First-principles data

ScBiSe3 (Cm)
functional: r2SCAN+D3(BJ)
computed E_gap: 1.48 eV

BaSnO3 (barium metastannate) (C2/c), (010) surface, 10.4 Å thick layer
functional: mBEEF
computed E_gap: 1.99 eV
experiment: bulk BaSnO3 (Pm-3m): band gap = 3.15 eV (powder, diffuse reflectance)

(010)-oriented TaNbWSi6 surface (Fmm2), 8.0 Å thick layer
functional: r2SCAN+D3(BJ)-ATM
computed E_gap: 0.00 eV

(11-20)-oriented Mn4AuC2As surface (P-6m2), 5.9 Å thick layer
functional: PBEsol+DMFT
computed E_gap: 0.00 eV

tetragonal InTe (I4/mcm)
functional: rSCAN
computed E_gap: 0.19 eV
experiment: band gap = 0.22 eV (polycrystal, optical absorption)

Cs3TaO4 (I-42m), (100) surface, 15.3 Å film
functional: HSE12s
computed E_gap: 4.06 eV

YMnSiN, (100) thin film, about 7 Å thick, orientation given in the ordered crystal's axes, with cobalt in place of the outermost manganese
functional: PBEsol
computed E_gap: 0.00 eV

(110)-oriented Ta3Nb4 surface (I4/mmm), 4.6 Å thick layer
functional: HSE06
computed E_gap: 0.00 eV

NbIr, (001) thin film, ~10 Å thick
functional: HSE06
computed E_gap: 0.00 eV

ScSbTe3 (Pnma)
functional: HSE06
computed E_gap: 1.17 eV

EuPd3, (111) film, about 7 Å thick, with La for the outermost Eu
functional: r2SCAN
computed E_gap: 0.00 eV

MgZnGeSiAs4 (I-4)
functional: WC
computed E_gap: 0.76 eV